HfPtS4 (P2/m), +2% uniaxial strain along [100] | PBE+D3(BJ) (remark: without LO-TO splitting) | maximum zone-center phonon frequency (no LO-TO splitting) 345 cm^-1
Cu2WS4, sheet, +1% uniaxial strain in its plane, at right angles to a shortest lattice vector | PBEsol | calculated E_g^dir 1.965 eV
HZO (HfZrO4) (Pmmn, #59), (001)-plane biaxial strain: +0.75% | r2SCAN | calculated E_gap 4.6 eV
Au4NI (I-4m2) | LDA (remark: doubtful: it includes the strain energy of another functional's geometry) | enthalpy of formation 0.5 eV/atom
platinum (Pt) (Fm-3m, #225) | LDA | elastic stiffness constant C44 86.42 GPa [measured: C44 = 76.5 GPa (single crystal, 300 K)]
tin tungsten sulfide SnWS4, ultrathin sheet | PBE | enthalpy of formation -0.3 eV/atom
Zr2V2WRe intermetallic (C2/m, #12), +4.5% shear deformation between [010] and [100] | PBE | near-Fermi-level density of states (DOS, window half-width ≈ 0.2 eV) 0.791 states/eV per atom
Al3PAs2 (P3m1) | PET-MAD-S 1.6+D3(BJ) (machine-learned potential) | lowest optical phonon frequency at Γ (imaginary shown as negative) 67.94 cm^-1
calcite-type InBO3 (R-3c) | HSE06@PBE | calculated E_gap 4.3 eV [measured: band gap = 5.3 eV (calcite type, powder)]
gallium(II) telluride (GaTe), ultrathin sheet | PBEsol | ionization potential (IP) 5.3 eV
barium cadmium antimonide BaCd2Sb2 (P-3m1, #164) | PBE | elastic stiffness constant C44 7.40 GPa | ν_VRH 0.342 | polycrystalline longitudinal sound velocity 3.152 km/s | polycrystalline transverse sound velocity 1.545 km/s | Debye characteristic temperature from elastic data 161.5 K
yttrium indium aluminum nitride Y2In3AlN6 (Amm2, #38) | r2SCAN | average volume per atom 13 Å^3/atom
T1-pentamolybdenum trisilicide, (001)-plane biaxial strain: +0.5% | MACE-MPA-0 (machine-learned potential) | average volume per atom 14 Å^3/atom [measured: unstrained Mo5Si3 (I4/mcm): volume = 14.17 Å³/atom (diffraction)]
scandium bismuth aluminum oxide Sc2BiAlO6 (R3, #146) | HSE06 | calculated E_gap 3.8 eV
indium aluminum gallium oxide InAlGa2O6 (R3, #146) | PBE | average volume per atom 11 Å^3/atom
CaZnSeTe (R3m, #160) | GLLB-SC (remark: doubtful) | orientationally averaged effective hole mass (harmonic average) 0.406 m_0